Computed values

Q: What does DFT-PBE give for trigonal Ga$_{2}$InAs$_{2}$P [No. 156]?
A: The volume is 25 Å³ per atom.

Q: What does SevenNet-l3i5 (machine-learned potential) give for rhombohedral zinc tin trioxide (ZnSnO$_{3}$) [No. 161]?
A: The volume is 12 Å³ per atom.

In experiments on unstrained MoN (P63mc), the volume is 10.01 Å³/atom (diffraction).
Task: estimate the PET-OMAD-S (machine-learned potential) result for delta-molybdenum mononitride [No. 186] (-0.75% biaxial strain in the (0001) plane).
Answer: volume 10 Å³ per atom

Task: estimate the revPBE result for rock-salt CaSe [Fm-3m].
Answer: volume 27 Å³ per atom

Q: What does vdW-DF-cx give for trigonal MoNbSnSe$_{6}$ [No. 156]?
A: The volume is 23 Å³ per atom.

Q: What does DFT-r2SCAN give for zinc blende aluminium phosphide (+0.8% uniaxial strain along [110])?
A: The volume is 21 Å³ per atom.

Q: What does SevenNet-l3i5 (machine-learned potential) give for cubic dibarium silicide (Ba$_{2}$Si) [No. 225]?
A: The volume is 44 Å³ per atom.

Q: What does PBE+U give for Gd6Tl23B [Fm-3m]?
A: The volume is 31 Å³ per atom.

In experiments on unstrained La4Ni3O10 (Cmce), the volume is 12.16 Å³/atom (diffraction).
Task: estimate the PET-OMat-S (machine-learned potential) result for La4Ni3O10 [I4/mmm] (-1.6% biaxial strain in the (001) plane).
Answer: volume 12 Å³ per atom

Task: estimate the PET-OMat-S (machine-learned potential) result for Cd2HgS3 [I-4m2].
Answer: volume 26 Å³ per atom

Task: estimate the PBEsol+D3(BJ) result for Zn5S3Se2 [R3m] (at 1 GPa).
Answer: volume 20 Å³ per atom

Task: estimate the DFT-PBEsol result for trigonal Al$_{2}$In$_{4}$N$_{3}$As$_{3}$ [No. 156].
Answer: volume 19 Å³ per atom

In the lab, NbN (P-6m2) shows a volume of 10.44 Å³/atom (diffraction).
Q: What does DFT-PBE give for WC-type NbN [P-6m2]?
A: The volume is 11 Å³ per atom.

Q: What does DFT-PBEsol give for trigonal AlIn$_{2}$AsSb$_{2}$ [No. 156] (at 4 GPa)?
A: The volume is 29 Å³ per atom.

Task: estimate the MACE-MPA-0 (machine-learned potential) result for monoclinic AlGaLa$_{2}$S$_{6}$ [No. 12].
Answer: volume 21 Å³ per atom

Task: estimate the Tersoff (force field) result for Ge2Si [P3m1].
Answer: volume 22 Å³ per atom

Task: estimate the DFT-PBEsol result for rhombohedral TiMg$_{2}$GeO$_{6}$ [No. 146] (at 15 GPa).
Answer: volume 9 Å³ per atom

Q: What does DFT-PBEsol give for InGa3Sb4 [I-42m] (Fmm2 order)?
A: The volume is 30 Å³ per atom.

Task: estimate the DFT-r2SCAN result for trigonal Ru$_{2}$Ti$_{4}$CN [No. 164].
Answer: volume 12 Å³ per atom

Task: estimate the rev-vdW-DF2 result for trigonal Ge$_{2}$Sn$_{3}$S$_{5}$Se$_{5}$ [No. 156].
Answer: volume 23 Å³ per atom

When unstrained AlAs (F-43m) is measured, the volume is 22.67 Å³/atom (diffraction).
Q: What does GFN1-xTB (tight binding) give for wurtzite AlAs [P63mc] (-2% biaxial strain in the (10-10) plane)?
A: The volume is 21 Å³ per atom.

Task: estimate the DFT-r2SCAN result for HgZnSe2 [P3m1] (P3m1 order with 25% unlike pairs).
Answer: volume 26 Å³ per atom

In experiments on unstrained NiCl2 (R-3m), the volume is 20.31 Å³/atom (diffraction).
Q: What does rev-vdW-DF2 give for CdCl2-type nickel dichloride (-2% biaxial strain in the (0001) plane)?
A: The volume is 19 Å³ per atom.

Q: What does DFT (LDA) give for hexagonal Nb$_{2}$TaN$_{3}$ [No. 187] (+1.5% biaxial strain in the (0001) plane)?
A: The volume is 11 Å³ per atom.